Simulation summary

WC predicts that B20 FeSi (-0.8% (001) biaxial strain) (remark: doubtful: the gap is so narrow that the bands may be crossed or inverted) has a computed minimum direct energy gap of 0.154 eV. Experimentally, unstrained FeSi (cubic FeSi (B20), P213) has a smallest direct gap of 0.07 eV (single crystal, 7 K, spectroscopic ellipsometry).
HSE06 gives InAl$_{4}$P$_{5}$ [R3m, #160] ([0001] axis strained uniaxially by -3%) a computed minimum direct energy gap of 2.634 eV.
PBEsol predicts that SrCaO$_{2}$ [P-6m2, #187] ([1-100] axis strained uniaxially by +1%) has a computed minimum direct energy gap of 3.243 eV.
HSE06@PBE gives C$_{3}$Si [R3m, #160] a computed minimum direct energy gap of 4.231 eV.
PBEsol predicts that cubic LaAlO3 [Pm-3m] (+1% uniaxial strain along [001]) has a computed minimum direct energy gap of 3.410 eV. As measured, unstrained LaAlO3 (perovskite, R-3c) has a band gap of 5.6 eV.
PBEsol predicts that hexagonal WSi$_{2}$ (-3% (0001) biaxial strain) has a computed minimum direct energy gap of 0.656 eV.
GW (G₀W₀@PBE) predicts that GaN (pressurized to 6 GPa) has a computed minimum direct energy gap of 3.110 eV. Measurements on GaN (2H, P63mc) at ambient pressure find a band gap of 3.44 eV (direct).
LDA gives beta-Ge$_{3}$N$_{4}$ (initial space group P63/m) a computed minimum direct energy gap of 2.253 eV.
HSE06@PBE gives KI [P63/mmc] (at 2 GPa) a computed minimum direct energy gap of 4.949 eV. When KI (rocksalt, Fm-3m) at ambient pressure is measured, the band gap is 6.3 eV (80 K, direct, Γ15(3/2)-Γ1 interband threshold, optical absorption).
PBE0@PBE predicts that WSTe [R3m] has a computed minimum direct energy gap of 2.634 eV.
HSE06@PBE predicts that BaSrMg$_{4}$Sb$_{4}$ [P-3m1, #164] (in the unit cell of BaSrMg$_{4}$Bi$_{4}$) has a computed minimum direct energy gap of 1.844 eV.
PBE0@PBE predicts that GeSiO$_{4}$ [Cmmm, #65] ([100] axis strained uniaxially by -1.5%) has a computed minimum direct energy gap of 5.893 eV.